Computed values

Q: What does HSE06 give for ordered Ni3Te0.5Se3.5 (space group Cm, No. 8)?
A: The electronic density of states near the Fermi level (within about 0.4 eV) is 0.322 states/eV per atom.

Task: estimate the evGW0@r²SCAN result for Ag3 Au1 O8 Zn2 (space group P-1, No. 2) (in the Ag3AuCd2O8 lattice).
Answer: calculated minimum vertical band gap 2.305 eV

Task: estimate the r2SCAN result for Bi2 Mn1 O9 Pb3 (space group P-3m1, No. 164) (in the Ba3MnBi2O9 lattice).
Answer: electronic density of states near the Fermi level (within about 0.4 eV) 0.090 states/eV per atom, spin polarisation near the Fermi level 6.19 % and maximum spin magnetic moment on a single atom 2.904 Bohr magnetons

Q: What does PET-OMat-S (machine-learned potential) give for ScRuZn5 (space group P4/mmm) (on the lattice of ScRuAl5)?
A: The G_Hill is 34.03 GPa, the polycrystalline Young's modulus (Hill) is 89.24 GPa, the elastic tensor component C11 is 117.0 GPa, the elastic tensor component C12 is 40.74 GPa, the elastic tensor component C13 is 72.45 GPa and the elastic tensor component C33 is 111.3 GPa.

Q: What does PBEsol give for In2 Pt5 Sc1 (space group I4/mmm, No. 139) ((001) in-plane biaxial strain of -1.5%)?
A: The electronic density of states near the Fermi level (within about 0.2 eV) is 0.326 states/eV per atom, the total energy per atom referenced to zero strain is 5.140 meV/atom and the mean in-plane stress σ_∥ (positive = tensile) is -3.365 GPa.

Task: estimate the rVV10 result for As2 Te1 Zn1 (space group R3m, No. 160) ((0001) in-plane biaxial strain of +1%) (remark: doubtful).
Answer: conduction-band effective mass 0.20 m_e

Task: estimate the PBEsol result for Ir1 K1 S2 (space group P63/mmc, No. 194).
Answer: V/N 19.5 Å³/atom

Q: What does PBEsol+D3(BJ) give for Cu2 Hg1 S2 Sn1 Te2 (space group Fmm2, No. 42)?
A: The heat of formation is -0.19 eV/atom.

Q: What does HSE06 give for Ag2 Mg1 Mn1 O4 (space group P2/m, No. 10)?
A: The calculated band gap is 1.47 eV.

Q: What does PBEsol give for Ba1 Na1 Nb1 O6 Sn1 (space group F-43m, No. 216)?
A: The density is 5.904 g/cc, the mean nearest-neighbour distance is 2.161 angstrom, the length of lattice vector a is 8.074 angstrom and the average nearest-neighbor distance at the 6-coordinate Sn site is 2.060 angstrom.

Task: estimate the PET-OMat-S (machine-learned potential) result for Au4 Ge1 (space group I-42m, No. 121).
Answer: frequency of the lowest Γ-point optical mode (negative values denote imaginary frequencies) -27.48 cm^-1

Q: What does vdW-DF3-opt2 give for Cd1 Li1 Rb1 Se2 (space group I-4m2, No. 119)?
A: The heat of formation is -1.06 eV/atom.

When MgO (rock salt, Fm-3m) at ambient pressure is measured, the band gap is 7.83 eV.
Task: estimate the optB88-vdW result for MgO (space group Pm-3m) (at 8 GPa).
Answer: calculated band gap 2.51 eV

Task: estimate the HSE06+D3 result for ordered In0.625Ga0.375Se0.875S0.125 (space group P3m1, No. 156).
Answer: V/N 27.7 Å³/atom

Q: What does MACE-MPA-0+D3(BJ) (machine-learned potential) give for ordered Ga0.625Al0.375Te0.375Se0.625 (space group P3m1, No. 156)?
A: The V/N is 26.5 Å³/atom.

Task: estimate the WC result for Zn2HgS2Te (space group Cm).
Answer: calculated band gap 0.59 eV

Task: estimate the LDA result for As1 B5 P2 Sb2 (space group P1, No. 1) (P1 configuration, 56% heteroatomic pairs).
Answer: conduction-band effective mass 0.29 m_e

Q: What does r2SCAN give for B4 Lu2 Rh5 (space group Fmmm, No. 69)?
A: The V/N is 13.2 Å³/atom.

Task: estimate the r2SCAN result for Sr2SnO4 (space group P42/ncm) (+1% uniaxial strain along [001]).
Answer: absorption edge at α = 10 μm⁻¹ 4.764 eV, R(589 nm) 10.24 %, n(589 nm) 1.941, extinction coefficient k at 589 nm 0.000, n(193 nm) 2.455 and extinction coefficient k at 193 nm 0.586

Q: What does HSE06 give for an atomically thin sheet of As1 O6 Sb1 U1 (strained +3% along both in-plane axes)?
A: The calculated minimum vertical band gap is 3.686 eV and the average in-plane stress σ_2D (+ tensile, − compressive) is 1.546 N/m.

Q: What does r2SCAN give for La3 O1 (space group P6322, No. 182)?
A: The elastic tensor component C33 is 72.73 GPa, the elastic tensor component C44 is 16.28 GPa, the Poisson's ratio from the Hill-averaged bulk and shear moduli is 0.338, the longitudinal acoustic velocity (polycrystalline average) is 3.312 km/s, the S-wave velocity of the polycrystalline material is 1.640 km/s and the θ_D from elastic constants is 180.7 K.

Task: estimate the PBEsol result for Mn1 Ni4 Sc1 (space group F-43m, No. 216).
Answer: electronic density of states near the Fermi level (within about 0.2 eV) 0.859 states/eV per atom, spin polarisation near the Fermi level -44.09 % and maximum spin magnetic moment on a single atom 3.693 Bohr magnetons

In experiments on AgSbTe2 (alloy, Fm-3m), the longitudinal speed of sound is 2.758 km/s (97% dense, ultrasonic pulse-echo) and the transverse speed of sound is 1.629 km/s (97% dense, ultrasonic pulse-echo).
Q: What does PBEsol give for L11 AgSbTe2?
A: The longitudinal acoustic velocity (polycrystalline average) is 3.469 km/s, the S-wave velocity of the polycrystalline material is 1.692 km/s and the θ_D from elastic constants is 188.8 K.

Q: What does PBEsol give for C1 N1 Nb1 W1 (space group P3m1, No. 156)?
A: The V/N is 10.6 Å³/atom.

Task: estimate the r2SCAN result for Ga1 Ge1 Pt6 (space group I-42m, No. 121) ((001) in-plane biaxial strain of +0.8%).
Answer: perpendicular strain ε_⊥ along the (001) normal -1.047 %

Q: What does HSE06+BSE give for MgTe (space group Fm-3m) (+0.5% uniaxial strain along [001])?
A: The median energy of optical excitations is 4.262 eV.

Q: What does HSE06 give for ordered CuIn0.25Ga0.25Al0.5S2 (space group Amm2, No. 38) (uniaxial strain ε = +1% along [100])?
A: The calculated minimum vertical band gap is 1.929 eV.

Q: What does PBEsol+SOC give for Ge1 O1 Pb3 (space group Pm-3m, No. 221) (in the Pb3SiO lattice)?
A: The electronic density of states near the Fermi level (within about 0.2 eV) is 0.260 states/eV per atom.

Q: What does BLYP give for Au1 La6 Pt2 (space group P-31m, No. 162)?
A: The V/N is 37.4 Å³/atom.

Q: What does SCAN+rVV10 give for Al1 Bi1 La2 O6 (space group I4/m, No. 87)?
A: The absorption edge at α = 10 μm⁻¹ is 3.641 eV, the R(589 nm) is 17.00 %, the n(589 nm) is 2.403, the extinction coefficient k at 589 nm is 0.000, the n(193 nm) is 2.328 and the extinction coefficient k at 193 nm is 1.325.

Q: What does PBEsol give for Bi1 P1 Te1 (space group Pnma, No. 62)?
A: The bulk modulus B_0 is 38 GPa.

Q: What does r²SCAN+D3(BJ) give for S5 Ta1 Te1 Zr2 (space group Cm, No. 8) ((001) in-plane biaxial strain of -0.5%)?
A: The length of lattice vector a is 18.67 angstrom, the unit-cell parameter b is 3.570 angstrom, the c-axis length is 6.233 angstrom, the density is 5.207 g/cc, the mean nearest-neighbour distance is 2.538 angstrom and the minimum distance from Te to its nearest neighbors is 2.885 angstrom.